Relaxed structures from a DFT study of interstitial Fe in Dy2O3 (Ia-3)

They can include metastable forms and reference structures, such as a clean host or a free molecule. Learned potentials proposed many of the starting structures, and made any amorphous part.

A periodic cell (Dy32FeO48, charge +3, net moment 1 μB), relaxed in DD-RSH-CAM:
81
Lattice="0 0 -10.5989 0 10.5989 0 10.5989 0 0" pbc="T T T"
O 3.807 1.386 -9.563
O 6.764 3.955 -9.609
O 1.494 6.667 -9.526
O 4.194 9.088 -9.257
O 8.841 9.134 -9.292
O 9.527 1.493 -9.229
O 1.056 3.793 -9.21
O 6.64 1.104 -9.089
O 3.931 4.302 -9.124
O 6.605 7.055 -9.135
O 1.343 9.609 -9.134
O 9.135 6.605 -8.84
Dy 5.256 2.679 -8.298
Dy 0.186 7.975 -8.231
Dy 2.982 0.03 -7.973
Dy 7.666 5.113 -7.975
Dy 8.232 0.184 -7.922
Dy 2.316 5.267 -7.924
Fe 7.949 7.948 -7.949
Dy 5.113 7.921 -7.665
Dy 0.042 2.619 -7.599
O 6.762 9.291 -7.056
O 1.367 0.995 -6.773
O 9.257 4.193 -6.808
O 3.956 6.287 -6.763
O 9.292 8.841 -6.762
O 4.243 1.504 -6.686
O 6.371 3.804 -6.668
O 1.105 6.807 -6.64
O 7.056 6.761 -6.605
O 3.805 9.229 -6.37
O 9.134 1.342 -6.288
O 1.491 3.911 -6.334
Dy 5.249 0.021 -5.299
Dy 2.641 2.301 -5.298
Dy 7.974 2.982 -5.268
Dy 5.299 5.249 -5.276
Dy 0.001 5.296 -5.297
Dy 2.679 7.598 -5.256
Dy 0.022 -0.001 -5.249
Dy 7.922 8.231 -5.113
O 6.773 1.367 -4.303
O 3.832 3.926 -4.276
O 9.089 6.639 -4.193
O 1.504 9.21 -4.243
O 6.288 9.133 -3.956
O 1.022 1.466 -3.926
O 9.563 3.806 -3.911
O 4.303 6.773 -3.931
O 3.927 1.022 -3.831
O 6.687 4.243 -3.794
O 1.387 6.333 -3.807
O 9.23 9.525 -3.804
Dy 5.299 2.641 -2.997
Dy 0.031 7.923 -2.982
Dy 7.599 0.041 -2.68
Dy 2.998 5.298 -2.657
Dy 2.301 0 -2.641
Dy 8.299 5.256 -2.618
Dy 0 2.657 -2.301
Dy 5.268 7.973 -2.317
O 9.21 1.054 -1.504
O 1.372 4.275 -1.467
O 6.668 6.37 -1.494
O 3.912 9.562 -1.491
O 6.334 1.491 -1.387
O 4.276 3.831 -1.372
O 0.996 9.123 -1.367
O 9.61 6.763 -1.342
O 3.795 6.686 -1.055
O 6.808 9.257 -1.105
O 1.467 1.371 -1.022
O 9.124 3.93 -0.995
Dy 7.975 7.665 -0.185
Dy -0.001 0.048 -0.022
Dy 5.297 0.001 -0.002
Dy 7.924 2.315 -0.03
Dy 2.658 2.997 -0.001
Dy 0.049 5.276 0.001
Dy 5.277 5.298 -0.049
Dy 2.619 8.298 -0.042

A periodic cell (Dy32FeO48, charge +4, net moment 4 μB), relaxed in HSE06 with forces of up to 0.14 eV/Å left:
81
Lattice="0 0 -10.5989 0 10.5989 0 10.5989 0 0" pbc="T T T"
O 3.801 1.375 -9.559
O 6.751 3.941 -9.608
O 1.446 6.674 -9.519
O 4.177 9.07 -9.265
O 8.884 9.162 -9.34
O 9.527 1.507 -9.241
O 1.047 3.781 -9.223
O 6.589 7.028 -9.156
O 6.63 1.093 -9.08
O 3.921 4.302 -9.122
O 1.354 9.631 -9.134
O 9.068 6.689 -8.656
Dy 5.234 2.665 -8.293
Dy 0.238 8.019 -8.205
Dy 2.987 0.031 -7.963
Dy 8.257 0.226 -7.958
Dy 7.62 5.05 -7.942
Dy 2.289 5.253 -7.928
Fe 7.944 7.933 -7.934
Dy 5.041 7.865 -7.695
Dy 0.042 2.617 -7.6
O 6.817 9.183 -7.229
O 1.356 0.981 -6.769
O 9.245 4.187 -6.815
O 3.928 6.251 -6.759
O 4.23 1.502 -6.668
O 6.351 3.777 -6.652
O 9.282 8.832 -6.737
O 7.013 6.718 -6.557
O 1.102 6.816 -6.631
O 3.833 9.21 -6.375
O 9.122 1.335 -6.287
O 1.477 3.909 -6.333
Dy 2.619 2.31 -5.292
Dy 7.965 2.966 -5.254
Dy 5.286 5.238 -5.262
Dy 10.593 5.291 -5.294
Dy 0.012 0.002 -5.235
Dy 5.192 0.042 -5.242
Dy 2.674 7.591 -5.241
Dy 7.918 8.196 -5.054
O 6.755 1.357 -4.302
O 3.819 3.919 -4.27
O 9.082 6.626 -4.171
O 1.502 9.208 -4.245
O 6.271 9.121 -3.973
O 1.009 1.463 -3.929
O 9.557 3.799 -3.913
O 4.294 6.764 -3.928
O 3.907 1.026 -3.811
O 6.678 4.234 -3.78
O 1.377 6.323 -3.801
O 9.22 9.508 -3.794
Dy 5.288 2.646 -2.983
Dy 0.034 7.915 -2.973
Dy 7.591 0.044 -2.683
Dy 2.993 5.289 -2.661
Dy 8.286 5.239 -2.608
Dy 2.284 10.595 -2.632
Dy 10.588 2.64 -2.31
Dy 5.245 7.965 -2.318
O 9.2 1.048 -1.514
O 1.371 4.259 -1.482
O 6.658 6.374 -1.5
O 3.9 9.559 -1.496
O 6.322 1.485 -1.381
O 4.269 3.822 -1.364
O 0.985 9.119 -1.367
O 9.604 6.763 -1.315
O 6.796 9.255 -1.118
O 1.459 1.366 -1.024
O 9.122 3.925 -0.99
O 3.777 6.675 -1.049
Dy 7.956 7.687 -0.224
Dy 0.088 5.241 -0.051
Dy 5.267 5.286 -0.056
Dy 2.606 8.291 -0.054
Dy 10.591 0.043 -0.03
Dy 7.914 2.315 -0.04
Dy 2.657 2.976 -0.001
Dy 5.283 10.593 -0.005

A periodic cell (Dy32FeO48, charge -2, net moment 4 μB), relaxed in HSE06 with forces of up to 0.24 eV/Å left:
81
Lattice="0 0 -10.5989 0 10.5989 0 10.5989 0 0" pbc="T T T"
Dy 10.593 0.103 -10.585
Dy 2.613 2.957 -10.563
O 3.917 1.405 -9.63
O 6.783 3.98 -9.583
O 1.519 6.671 -9.593
O 9.077 9.245 -9.632
O 9.363 1.726 -9.295
O 4.336 9.08 -9.273
O 1.505 9.459 -9.251
O 1.037 3.872 -9.237
O 6.353 6.809 -9.246
O 6.67 1.05 -9.132
O 3.93 4.265 -9.105
O 9.222 6.347 -9.128
Dy 5.342 2.671 -8.329
Dy 0.007 7.994 -8.258
Fe 0.76 0.004 -8.03
Dy 3.215 0.03 -7.969
Dy 8.358 0.017 -7.97
Dy 2.304 5.32 -7.97
Dy 7.622 5.317 -7.969
Dy 0.024 2.635 -7.67
Dy 5.339 7.966 -7.611
O 9.229 4.286 -6.815
O 3.933 6.367 -6.831
O 6.666 9.584 -6.804
O 1.486 1.163 -6.68
O 4.332 1.563 -6.666
O 6.357 3.824 -6.692
O 1.042 6.772 -6.696
O 9.363 8.908 -6.629
O 6.783 6.655 -6.354
O 9.075 1.386 -6.301
O 1.518 3.969 -6.346
O 3.903 9.233 -6.312
Dy 2.625 7.667 -5.366
Dy 0.009 10.521 -5.383
Dy 5.346 0.038 -5.305
Dy 2.649 2.335 -5.285
Dy 7.971 3.014 -5.323
Dy 0.006 5.311 -5.328
Dy 5.277 5.307 -5.328
Dy 7.892 8.255 -5.263
O 9.1 6.662 -4.254
O 6.816 1.412 -4.25
O 3.809 3.962 -4.25
O 1.502 9.226 -4.236
O 9.556 3.828 -3.951
O 4.253 6.826 -3.969
O 1.037 1.497 -3.937
O 6.316 9.154 -3.914
O 3.94 1.074 -3.809
O 6.662 4.283 -3.817
O 1.377 6.36 -3.822
O 9.225 9.529 -3.801
Dy 5.296 2.671 -3.001
Dy 0.007 7.965 -2.991
Dy 2.302 0.018 -2.675
Dy 7.641 0.021 -2.673
Dy 2.985 5.312 -2.667
Dy 8.288 5.317 -2.669
Dy 0.007 2.672 -2.353
Dy 5.299 7.962 -2.339
O 9.216 1.119 -1.542
O 1.376 4.272 -1.513
O 6.661 6.349 -1.521
O 3.943 9.56 -1.535
O 6.319 1.484 -1.426
O 4.248 3.803 -1.369
O 9.554 6.812 -1.391
O 1.05 9.13 -1.406
O 1.501 1.406 -1.117
O 9.101 3.976 -1.084
O 3.813 6.668 -1.091
O 6.823 9.223 -1.096
Dy 7.898 2.381 -0.071
Dy 2.664 8.292 -0.062
Dy 5.351 -0.001 -0.037
Dy 0.008 5.327 -0.012
Dy 5.276 5.32 -0.012
Dy 7.966 7.618 -0.017

A periodic cell (Dy32FeO48, charge -1, net moment 1 μB), relaxed in HSE06 with forces of up to 0.12 eV/Å left:
81
Lattice="0 0 -10.5989 0 10.5989 0 10.5989 0 0" pbc="T T T"
Dy 2.619 2.968 -10.573
O 3.858 1.389 -9.607
O 6.809 3.942 -9.576
O 1.534 6.663 -9.589
O 9.129 9.256 -9.56
O 1.035 3.888 -9.255
O 6.35 6.817 -9.252
O 4.273 9.106 -9.259
O 9.494 1.496 -9.213
O 1.386 9.454 -9.244
O 6.65 1.068 -9.14
O 3.939 4.266 -9.116
O 9.227 6.339 -9.128
Dy 5.298 2.661 -8.315
Dy 0.048 7.918 -8.281
Fe 0.378 0.02 -7.972
Dy 2.993 0.018 -7.97
Dy 8.217 0.016 -7.97
Dy 2.33 5.316 -7.97
Dy 7.609 5.319 -7.97
Dy 0.048 2.717 -7.659
Dy 5.298 7.973 -7.625
O 9.226 4.295 -6.812
O 3.938 6.368 -6.825
O 6.649 9.566 -6.8
O 1.385 1.18 -6.698
O 4.272 1.527 -6.682
O 6.351 3.816 -6.689
O 1.036 6.747 -6.685
O 9.493 9.137 -6.726
O 9.127 1.379 -6.381
O 1.532 3.971 -6.35
O 6.807 6.691 -6.363
O 3.858 9.244 -6.334
Dy 2.62 7.665 -5.365
Dy 5.303 0.021 -5.31
Dy 2.669 2.347 -5.296
Dy 7.974 2.995 -5.336
Dy 0.009 5.303 -5.308
Dy 5.307 5.33 -5.319
Dy 7.955 8.312 -5.319
Dy 0.061 10.562 -5.289
O 6.824 1.392 -4.273
O 3.829 3.963 -4.261
O 9.104 6.682 -4.277
O 1.529 9.227 -4.21
O 9.555 3.808 -3.951
O 4.256 6.834 -3.965
O 1.079 1.52 -3.927
O 6.362 9.121 -3.942
O 3.961 1.079 -3.807
O 6.686 4.282 -3.825
O 1.38 6.355 -3.818
O 9.236 9.54 -3.806
Dy 5.323 2.678 -3.002
Dy 0.018 7.959 -2.996
Dy 2.345 0.017 -2.672
Dy 7.631 0.018 -2.671
Dy 3.003 5.317 -2.67
Dy 8.3 5.316 -2.67
Dy 0.017 2.674 -2.346
Dy 5.321 7.957 -2.34
O 9.237 1.093 -1.535
O 1.38 4.277 -1.524
O 6.686 6.354 -1.516
O 3.961 9.556 -1.534
O 6.362 1.513 -1.399
O 4.255 3.799 -1.377
O 9.554 6.826 -1.391
O 1.079 9.114 -1.415
O 1.53 1.407 -1.133
O 9.105 3.952 -1.063
O 3.829 6.67 -1.08
O 6.825 9.242 -1.07
Dy 0.062 0.071 -0.054
Dy 5.304 0.012 -0.031
Dy 7.955 2.321 -0.023
Dy 0.011 5.332 -0.035
Dy 5.308 5.302 -0.023
Dy 7.973 7.639 -0.004
Dy 2.669 8.287 -0.048

A periodic cell (Dy32FeO48, charge +4, net moment 4 μB), relaxed in DD-RSH-CAM with forces of up to 0.10 eV/Å left:
81
Lattice="0 0 -10.5989 0 10.5989 0 10.5989 0 0" pbc="T T T"
O 3.809 1.381 -9.56
O 6.754 3.926 -9.625
O 1.463 6.679 -9.513
O 4.173 9.09 -9.263
O 9.529 1.47 -9.227
O 1.055 3.795 -9.223
O 6.519 6.944 -9.207
O 8.72 9.092 -9.232
O 6.639 1.106 -9.078
O 3.928 4.298 -9.125
O 1.334 9.624 -9.133
O 9.097 6.673 -8.727
Dy 5.244 2.672 -8.296
Dy 0.24 8.007 -8.179
Dy 2.985 0.038 -7.965
Dy 7.659 5.046 -7.997
Dy 8.239 0.251 -7.9
Dy 2.314 5.259 -7.932
Fe 7.948 7.947 -7.949
Dy 5.058 7.889 -7.718
Dy 0.055 2.625 -7.6
O 6.801 9.223 -7.17
O 1.37 0.999 -6.772
O 9.258 4.191 -6.819
O 3.964 6.272 -6.765
O 4.243 1.502 -6.674
O 6.368 3.827 -6.67
O 7.178 6.804 -6.665
O 9.379 8.953 -6.689
O 1.125 6.806 -6.634
O 3.835 9.217 -6.384
O 9.143 1.371 -6.272
O 1.489 3.916 -6.337
Dy 5.214 0.041 -5.255
Dy 2.623 2.304 -5.295
Dy 7.968 2.986 -5.259
Dy 0.001 5.3 -5.298
Dy 0.022 10.582 -5.264
Dy 5.252 5.206 -5.249
Dy 2.685 7.601 -5.247
Dy 7.975 8.254 -5.066
O 6.77 1.363 -4.303
O 3.821 3.916 -4.264
O 9.091 6.645 -4.183
O 1.515 9.206 -4.24
O 6.301 9.131 -3.973
O 1.03 1.468 -3.927
O 9.558 3.816 -3.919
O 4.299 6.762 -3.935
O 3.925 1.028 -3.82
O 6.676 4.236 -3.791
O 1.385 6.332 -3.805
O 9.245 9.529 -3.772
Dy 5.297 2.641 -2.971
Dy 0.045 7.923 -2.963
Dy 7.606 0.05 -2.674
Dy 2.303 0.001 -2.65
Dy 8.291 5.247 -2.625
Dy 2.996 5.296 -2.649
Dy 0.001 2.656 -2.327
Dy 5.254 7.973 -2.335
O 9.222 1.061 -1.507
O 1.374 4.269 -1.478
O 6.652 6.367 -1.526
O 3.913 9.564 -1.494
O 6.339 1.481 -1.379
O 4.269 3.83 -1.371
O 1 9.134 -1.363
O 9.596 6.765 -1.325
O 3.784 6.689 -1.058
O 6.806 9.251 -1.116
O 1.478 1.381 -1.034
O 9.128 3.934 -0.996
Dy 7.922 7.642 -0.232
Dy 2.614 8.295 -0.051
Dy 0.047 0.091 -0.049
Dy 7.93 2.311 -0.039
Dy 2.676 2.993 -0.003
Dy 0.084 5.257 -0.043
Dy 5.277 5.314 -0.034
Dy 5.298 10.596 0

A periodic cell (Dy32FeO48, charge -1, net moment 1 μB), relaxed in DD-RSH-CAM with forces of up to 0.12 eV/Å left:
81
Lattice="0 0 -10.5989 0 10.5989 0 10.5989 0 0" pbc="T T T"
Dy 2.6 2.948 -10.556
O 3.88 1.385 -9.606
O 6.805 3.941 -9.573
O 1.532 6.676 -9.586
O 9.136 9.264 -9.546
O 9.507 1.479 -9.209
O 1.024 3.914 -9.248
O 6.35 6.812 -9.248
O 4.266 9.126 -9.241
O 1.387 9.469 -9.247
O 6.655 1.074 -9.144
O 3.932 4.258 -9.117
O 9.23 6.348 -9.128
Dy 5.3 2.664 -8.319
Dy 0.054 7.92 -8.28
Fe 0.314 0.034 -7.986
Dy 2.994 0.017 -7.971
Dy 8.195 0.014 -7.969
Dy 2.327 5.317 -7.97
Dy 7.615 5.319 -7.97
Dy 0.054 2.724 -7.657
Dy 5.3 7.97 -7.62
O 9.227 4.287 -6.809
O 3.931 6.375 -6.823
O 6.651 9.56 -6.795
O 1.384 1.17 -6.698
O 4.264 1.506 -6.699
O 6.351 3.82 -6.691
O 1.025 6.724 -6.692
O 9.494 9.143 -6.725
O 9.133 1.37 -6.395
O 1.53 3.961 -6.352
O 6.802 6.69 -6.364
O 3.877 9.247 -6.335
Dy 2.603 7.682 -5.38
Dy 5.31 0.017 -5.308
Dy 2.673 2.342 -5.304
Dy 7.97 2.992 -5.339
Dy 0.011 5.301 -5.306
Dy 5.298 5.333 -5.317
Dy 7.966 8.306 -5.323
Dy 0.062 10.57 -5.277
O 6.824 1.39 -4.27
O 3.829 3.959 -4.258
O 9.109 6.68 -4.27
O 1.524 9.23 -4.192
O 9.549 3.807 -3.952
O 4.254 6.833 -3.963
O 1.086 1.519 -3.935
O 6.372 9.125 -3.942
O 3.965 1.079 -3.815
O 6.683 4.279 -3.83
O 1.376 6.358 -3.823
O 9.244 9.541 -3.809
Dy 5.323 2.679 -2.996
Dy 0.019 7.957 -2.992
Dy 2.355 0.016 -2.674
Dy 7.638 0.018 -2.671
Dy 2.999 5.317 -2.669
Dy 8.292 5.315 -2.669
Dy 0.02 2.676 -2.351
Dy 5.322 7.955 -2.344
O 9.245 1.093 -1.534
O 1.376 4.274 -1.518
O 6.684 6.356 -1.509
O 3.967 9.556 -1.527
O 6.375 1.51 -1.396
O 4.252 3.799 -1.378
O 9.548 6.827 -1.389
O 1.088 9.111 -1.411
O 1.526 1.402 -1.154
O 9.112 3.953 -1.067
O 3.831 6.673 -1.081
O 6.827 9.243 -1.071
Dy 0.062 0.057 -0.078
Dy 5.312 0.017 -0.033
Dy 7.971 2.324 -0.015
Dy 0.013 5.337 -0.035
Dy 5.3 5.297 -0.025
Dy 7.971 7.642 0
Dy 2.675 8.293 -0.04

A periodic cell (Dy32FeO48, charge +2, net moment 4 μB), relaxed in DD-RSH-CAM:
81
Lattice="0 0 -10.5989 0 10.5989 0 10.5989 0 0" pbc="T T T"
Dy 0.027 5.296 -10.589
O 3.821 1.395 -9.572
O 6.787 3.967 -9.593
O 1.538 6.669 -9.552
O 9.015 9.209 -9.454
O 9.537 1.521 -9.237
O 1.065 3.8 -9.223
O 6.554 7.019 -9.166
O 4.222 9.107 -9.248
O 6.661 1.095 -9.106
O 3.948 4.302 -9.125
O 1.38 9.605 -9.142
O 9.234 6.478 -9.016
Dy 5.278 2.681 -8.304
Dy 0.187 7.968 -8.297
Dy 2.987 0.046 -7.977
Dy 8.26 0.145 -7.951
Dy 7.652 5.173 -7.965
Fe 7.956 7.959 -7.958
Dy 2.326 5.273 -7.939
Dy 0.035 2.637 -7.611
Dy 5.126 7.949 -7.618
O 6.678 9.439 -6.899
O 1.365 1.016 -6.79
O 9.251 4.223 -6.809
O 3.933 6.312 -6.773
O 4.248 1.518 -6.693
O 6.375 3.797 -6.678
O 1.091 6.81 -6.668
O 9.357 8.898 -6.75
O 6.896 6.709 -6.462
O 3.775 9.248 -6.363
O 9.125 1.351 -6.322
O 1.492 3.923 -6.344
Dy 5.286 0.022 -5.327
Dy 2.649 2.312 -5.303
Dy 7.971 2.985 -5.283
Dy 0.007 5.307 -5.307
Dy 5.325 5.288 -5.302
Dy 2.666 7.605 -5.272
Dy 0.012 10.59 -5.285
Dy 7.902 8.266 -5.125
O 6.783 1.381 -4.292
O 3.825 3.937 -4.272
O 1.498 9.222 -4.26
O 9.096 6.66 -4.222
O 1.02 1.47 -3.946
O 9.571 3.81 -3.931
O 4.296 6.794 -3.939
O 6.296 9.153 -3.925
O 3.927 1.046 -3.83
O 6.691 4.253 -3.812
O 1.39 6.343 -3.817
O 9.227 9.544 -3.804
Dy 5.301 2.658 -3.007
Dy 0.035 7.939 -3
Dy 2.307 0.011 -2.656
Dy 7.604 0.055 -2.67
Dy 3.006 5.307 -2.661
Dy 8.309 5.263 -2.646
Dy 0.012 2.661 -2.31
Dy 5.278 7.978 -2.317
O 9.221 1.065 -1.505
O 1.386 4.272 -1.487
O 6.685 6.373 -1.513
O 3.923 9.574 -1.499
O 6.34 1.508 -1.386
O 4.292 3.849 -1.37
O 9.616 6.764 -1.391
O 1.017 9.123 -1.378
O 3.814 6.695 -1.057
O 6.815 9.257 -1.095
O 1.488 1.381 -1.044
O 9.129 3.937 -1.025
Dy 8.01 7.651 -0.192
Dy 5.306 0.011 -0.01
Dy 10.587 0.03 -0.014
Dy 7.94 2.333 -0.034
Dy 2.663 3.006 -0.013
Dy 5.301 5.327 -0.032
Dy 2.647 8.311 -0.045
